Simulation summary

1. Na2LiFeF6 in P-3m1: PBE volume 13.4 Å³ per atom
2. ordered Ga0.5Al0.5Sb0.25As0.75 in R3m, (11-20) biaxial strain, ε = +1.5%: PET-OMat-S (machine-learned potential) volume 25.8 Å³ per atom
3. B2 TiPt in Pm-3m, at 3 GPa: CHGNet 0.3.0 (machine-learned potential) volume 15.7 Å³ per atom [experiment: TiPt (Pm-3m) at ambient pressure: volume = 16.26 Å³/atom (diffraction)]
4. In2AlAs3 in I-4m2, uniaxially strained by -3% along [110]: PBEsol volume 26.1 Å³ per atom
5. AuAg3 in Cmmm: PET-MAD-S 1.6 (machine-learned potential) volume 17.5 Å³ per atom
6. alpha-RhBi2: PBEsol volume 24.3 Å³ per atom [experiment: volume = 24.14 Å³/atom (diffraction)]
7. ZrTa2Ni3Si6 in Immm: PBE volume 13.7 Å³ per atom
8. HfW2TiO8 in Cmm2: PET-OMAD-S (machine-learned potential) volume 11.3 Å³ per atom
9. HgSi4 in Fmmm: PET-OMAD-S (machine-learned potential) volume 18.5 Å³ per atom
10. SnPbZr2O6 in Pmm2: PBE volume 14.9 Å³ per atom
11. A-La2O3, uniaxially strained by +2% along [11-20]: MACE-MPA-0 (machine-learned potential) volume 16.6 Å³ per atom [experiment: unstrained La2O3 (Ia-3): volume = 18.62 Å³/atom (diffraction)]
12. KBiTi2O6 in Pmm2: SevenNet-l3i5 (machine-learned potential) (remark: doubtful: it relaxed to a cell whose proportions differ from the given one's by over 8%) volume 13.9 Å³ per atom